Computed values

At the TASK level, the magnesium tungsten selenide MgWSe4 (C2/c) shows a calculated bandgap energy of 0.60 eV.

At the HSE level, the hafnium titanium vanadium nitride HfTi4VN6 (P4/mmm) shows an electronic density of states near the Fermi level (within about 0.4 eV) of 0.385 states/eV per atom.

At the mBEEF level, TaTiGe2Si2 (Amm2) shows an electronic density of states near the Fermi level (within about 0.2 eV) of 0.485 states/eV per atom.

At the r2SCAN+D3(BJ)-ATM+SOC level, YRhC2 (Amm2) (+2% uniaxial strain along [010]) shows an atomic volume of 13.3 A^3/atom.

According to SevenNet-0 (machine-learned potential), the cesium gold zinc telluride CsAuZnTe2 (Cmme) has a Hill shear modulus of 5.49 GPa, a Hill Young's modulus E_H of 14.65 GPa, a ν_H of 0.334, an aggregate compressional wave velocity V_P of 1.949 km/s, a transverse wave speed c_T in a polycrystalline solid of 0.972 km/s and a Debye temperature from elastic constants of 97.29 K.

According to HSE12s, KScC2O6 (R-3) has a calculated E_g^dir of 6.310 eV.

According to LDA, CsKZnSiTe4 (I222) has an atomic volume of 32.0 A^3/atom.

At the GGA-PBEsol level, the hafnium titanium niobium nitride Hf2Ti3NbN6 (P-3m1) shows a compression modulus of 290 GPa.

At the HSE level, TiAgIn (F-43m) shows a highest Γ-point phonon frequency of the simulation cell of 219.4 cm-1.

At the LDA level, MnS (manganese monosulfide) (I-4m2) shows a largest atomic spin magnetic moment of 3.749 μ_B. As measured, MnS (Fm-3m) has an ordered moment of 4.54 μB (powder, for Mn, 4.2 K, neutron diffraction).

According to HSE, the scandium palladium copper germanide ScPdCuGe2 (I-4m2) (-3.6% (001) biaxial strain) has a calculated bandgap energy of 0.00 eV.

At the r²SCAN level, ordered Mg0.5Cd0.5Se (P2_1/m) shows a Cd-site bond length averaged over the 3 nearest neighbours of 2.557 angstrom.